First-principles data

formula	space group	case	functional	remark	result	experimental value
rhodium tin telluride (Rh2SnTe)	Pmn21, No. 31	(0 0 1) face	DFT (r2SCAN)	on the Te side of (001), next to Rh	DFT-r2SCAN reaction barrier for H2 dissociation from the adsorbed molecular precursor 0.07 eV; transition-state energy E_TS for dissociative adsorption of H2 (r²SCAN) -0.39 eV; r²SCAN co-adsorption energy of adjacent H2 fragments -0.44 eV	-
Sc2Hf5NbN8	P4/mmm	-	DFT (r2SCAN)	-	formation enthalpy -1.9 eV/atom	-
Mg3Be4P4H2	R-3m, No. 166	-	r2SCAN, with faces that a learned potential relaxed and DFT didn't	-	formation energy of a 5 nm nanoparticle from MLIP-relaxed slabs (no DFT relaxation) -0.392 eV/atom	-
InClF2	P3221, No. 154	-	hybrid DFT (HSE06)	-	calculated VBM–CBM gap 4.1 eV	-
magnesium zinc molybdenum telluride (Mg12Zn3MoTe16)	I-42m, No. 121	-	r2SCAN+rVV10	-	formation enthalpy -0.8 eV/atom	-
Ni7Ge3	C2/c	-	DFT (r2SCAN)	-	mean atomic volume 11 Å³ per atom	-
ScNiIn intermetallic	Pmma, No. 51	-	DFT (r2SCAN)	-	mean atomic volume 18 Å³ per atom	-
scandium carbide (Sc4C3)	I-43d, No. 220	-	DFT (r2SCAN)	-	bulk modulus 118 GPa	bulk modulus = 157 GPa
Sc2Be17 intermetallic	R-3m, No. 166	-	DFT (r2SCAN)	-	mean atomic volume 9 Å³ per atom	-
aluminum tetraoxycarbide	Cmc21, No. 36	-	the study of doping limits (r2SCAN, against HSE06's band edges)	-	p-type doping limit above the VBM 1.38 eV; n-type doping limit below the CBM -0.44 eV	-
CuAlSi2P4	P-42m	-	DFT (r2SCAN)	-	bulk modulus 103 GPa	-
tricadmium silicate	P42/mcm, No. 132	-	G0W0 from r2SCAN (with r2SCAN's spin-orbit coupling added)	-	calculated smallest direct gap from G0W0 with spin-orbit coupling 2.38 eV; calculated difference between the direct and fundamental band gaps (G0W0+SOC) 0.63 eV	-
MgIr2Al intermetallic	P4/mmm, No. 123	-	DFT (r2SCAN)	-	net magnetic moment μ 0.0 μB per atom	-
vanadium rhenium boride (VRe4B3)	I4/mcm, No. 140	(1 0 1) face	DFT (r2SCAN)	-	work function Φ 4.8 eV	-
CuGaSiTe4	I-4, No. 82	-	hybrid DFT (HSE06)	-	calculated minimum direct band gap 2.08 eV	-
barium hafnium sulfide (Ba7Hf8S23)	Pc, No. 7	-	r2SCAN+rVV10	-	net magnetic moment μ 0.0 μB per atom	-
ordered Mg0.8Cd0.2O	I4/m, No. 87	-	DFT (r2SCAN)	-	formation enthalpy -2.6 eV/atom	-
erbium rhodium silicide (ErRh3Si2)	Imma, No. 74	(0 1 0) face	DFT (r2SCAN)	-	surface energy 2.1 J m⁻²	-
Bi3SbS6	P21/m, No. 11	-	an optimally tuned hybrid (PBE-based, with a spin-orbit correction)	-	calculated difference between the minimum direct gap and the fundamental gap with the optimally tuned hybrid functional 0.21 eV	-
Hg3Cd4O6(OH)Cl	P21/c, No. 14	-	r2SCAN+rVV10	-	density 8.07 g cm⁻³; E_compound − E_competing phases 11 meV atom⁻¹; atomisation energy per atom 2.94 eV/atom	-
Sr6CdZr(BO3)6	R-3, No. 148	-	DFT (r2SCAN)	-	density 4.45 g cm⁻³; E_compound − E_competing phases 0 meV atom⁻¹; atomisation energy per atom 6.30 eV/atom	-
Rh3Sn4Sb3O20	Cmm2, No. 35	-	DFT (LDA)	-	formation enthalpy -1.6 eV/atom	-
hafnium tungsten oxide (Hf5W3O19)	P-1, No. 2	-	DFT (r2SCAN)	-	net magnetic moment μ 0.0 μB per atom	-
Sr4La12Ni16Sn29Sb3	Cmm2, No. 35	-	DFT (PBEsol)	-	mean atomic volume 23 Å³ per atom	-
Cs12O3Te2	P21/m, No. 11	-	r2SCAN+rVV10	-	energy cost of exfoliation per unit area (ΔE_exf) 12.3 meV Å⁻²	-
barium niobium oxide (Ba4Nb6O13)	I4mm, No. 107	-	DFT (r2SCAN)	-	density 6.67 g cm⁻³; E_compound − E_competing phases 34 meV atom⁻¹; atomisation energy per atom 6.52 eV/atom; total DOS at the Fermi energy 0.20 per eV per atom	-
Ti3Al7 intermetallic	C2/m, No. 12	-	DFT (r2SCAN)	-	mean atomic volume 16 Å³ per atom	-
HfB4O8	C2/c, No. 15	(3 1 0) face	DFT (r2SCAN)	-	surface energy 0.8 J m⁻²	-
β-Ca2SiO4	P21/c	-	r2SCAN+U ΔSCF, scaled to measurement	-	estimated lowest 4f→5d absorption energy of Ce³⁺ 3.46 eV	-
zirconium cobalt silicide (Zr3Co4Si4)	Immm, No. 71	-	DFT (r2SCAN)	-	mean atomic volume 14 Å³ per atom	-
CsSc2Sb2	I4/mmm	-	r2SCAN+rVV10	-	mean atomic volume 37 Å³ per atom	-
potassium platinum germanide (K2Pt3Ge3)	Cmcm, No. 63	-	DFT (r2SCAN)	-	density 7.67 g cm⁻³; atomisation energy per atom 4.24 eV/atom; total DOS at the Fermi energy 0.338 per eV per atom	-